First-principles data

monoclinic HfO2, ε_biax = +2% in the (010) plane; DD-PBE0; theoretical Eg (direct) 6.141 eV; vs experiment: unstrained HfO2 (monoclinic, P21/c): smallest direct gap 5.61 eV (powder, 300 K, diffuse reflectance)